Compound & Space group & System & Method & Remark & Result & measured \\
\hline
Mo3SnS8 & P-6m2 & neutral Sn on the S site (Sn_S) (site 3 of 4), 36-atom cell, from the pure elements & MACE-MPA-0 (machine-learned potential) & doubtful: it includes the strain energy of another functional's geometry & formation energy 2.5 eV & - \\
AlTlPAs (11-20) & P3m1 & 12.3 Å film & GGA-PBE & - & ionization potential (IP) 4.8 eV & - \\
AlGa3In2N6 & Cm & neutral N self-interstitial (N_i), 24-atom cell, from the pure elements & PET-OMat-S (machine-learned potential) & - & formation energy 3.5 eV & - \\
GaLiCl4 & C2/m & two-dimensional structure, 1 layer & PBE+D3(BJ) & - & ionization potential (IP) 7.8 eV & - \\
KNi2Se2 & I4/mmm & (100) surface, 3.9 Å film & r²SCAN & - & mean NN distance 2.454 Å; extent of the slab's atomic coordinates along the surface normal 3.004 Å; shortest interatomic distance d_min 2.236 Å & - \\
ordered Ga0.5Al0.5Sb (11-20) & R3m & 8.8 Å film & HSE06 & - & ionization potential (IP) 5.1 eV & - \\
FeSi-type RuSi & P213 & neutral Ru vacancy defect (Vac_Ru), 32-atom cell, Si-rich & GGA-PBEsol & - & formation energy 0.2 eV & - \\
TiSiN2O (010) & Cc & 5.8 Å film & HSE06 & - & computed minimum vertical band gap 3.146 eV & - \\
body-centered cubic Ta (111) & - & 3.8 Å film & GGA-PBE & - & surface energy σ 2.6 J/m² & Ta (Im-3m): mean surface energy 2.5 J/m² (solid-vapor, at the melting point) \\
ordered Zr0.5Ti0.5Si2 (010) & P21/m & 7.3 Å film & GGA-PBEsol & - & work function 4.4 eV & - \\
Ga3P2As (100) & I-4m2 & 5.8 Å film & LDA & - & EA 5.3 eV & - \\
InBi2SbTe6 & - & Bi-site Pb (Pb_Bi) (site 2 of 2) in a sheet, 1 in 4 & GGA-PBEsol & doubtful & substitution energy E_sub 0.3 eV & - \\
ordered Mg0.25Zn0.75O & P3m1 & neutral Zn on the Mg site (Zn_Mg), 32-atom cell & r²SCAN & - & mean radial displacement of the defect's first coordination shell (positive outward) 0.013 Å; maximum atomic displacement in the host lattice 0.021 Å & - \\
TiSnSe4 & P2/m & sheet, 1 layer & optB88-vdW & - & cleavage energy E_cl 0.4 J/m² & - \\
ordered Sc0.5Al0.5N (11-20) & P3m1 & 5.0 Å film & GGA-PBE & - & ionization potential (IP) 4.2 eV & - \\
AlGa2Sb3 (11-20) & P3m1 & 4.4 Å film & GGA-PBE & - & ionization potential (IP) 4.9 eV & - \\
TaZrC2 & R-3m & neutral Zr on the Ta site (Zr_Ta), 28-atom cell & optB86b-vdW & - & near-Fermi-level density of states (DOS, window half-width ≈ 0.4 eV) 0.272 states/eV per atom & - \\
beta-Si3N4 & P63/m & neutral N vacancy defect (Vac_N) (site 1 of 2), 28-atom cell & GGA-PBEsol & doubtful & total magnetic moment per cell 0.303 μ_B; largest atomic spin magnetic moment 0.020 μ_B & - \\
inverse Heusler Mn2CoAl & F-43m & (110) surface, 8.0 Å film & PBE+D2 & doubtful & computed bandgap 0.0 eV & - \\
BeGeAs2 (11-20) & P3m1 & 3.8 Å film & GGA-PBEsol & - & ionization potential (IP) 5.6 eV & - \\
MnP-type PtSi (100) & - & 16.8 Å film & GGA-PBEsol & - & mean NN distance 2.399 Å; extent of the slab's atomic coordinates along the surface normal 15.77 Å; shortest interatomic distance d_min 2.342 Å & - \\
4H-SiC & - & Si-site P (P_Si) (site 1 of 2), 1 in 16 & RPBE & - & substitution energy E_sub 2.1 eV & - \\
Janus SnSSe & P3m1 & two-dimensional structure, 1 layer & HSE06@PBE & doubtful & EA 4.8 eV & - \\
AlCoRhTi (110) & P4mm & 8.5 Å film & GGA-PBE & doubtful: it includes the strain energy of another functional's geometry & surface energy σ 1.6 J/m² & - \\
dhcp Al (0001) & - & 7.0 Å film & PW91 & doubtful & near-Fermi-level density of states (DOS, window half-width ≈ 0.2 eV) 0.314 states/eV per atom & - \\
TaSSe & P21/m & sheet, 1 layer & rev-vdW-DF2 & - & near-Fermi-level density of states (DOS, window half-width ≈ 0.2 eV) 0.484 states/eV per atom & - \\
rhombohedral WS2 & - & - & optB88-vdW & - & volume 18 Å^3/atom & volume 17.74 Å³/atom (diffraction) \\
BaSb2O6 & P-31m & - & r²SCAN & - & volume 16 Å^3/atom & volume 15.59 Å³/atom (294 K, diffraction) \\
B20 CoGe & P213 & As substituting for Ge, 1 in 16 & LDA & - & substitution energy E_sub 0.4 eV & - \\
Ta2NaKO6 & R3 & - & MACE-MPA-0+D3(BJ) (machine-learned potential) & - & transverse elastic wave velocity in the polycrystal 2.563 km/s; Θ_D (elastic) 351.1 K & - \\
ordered Sn0.75Ge0.25Te & Pm-3m & - & PET-MAD-S 1.6 (machine-learned potential) & - & formation energy from the elements -0.2 eV/atom & - \\
NbMnAs2 & - & (10-10)-cut slab, about 9 Å thick, with P for the outermost As & GGA-PBE & - & net magnetization 0.9 μB/atom & - \\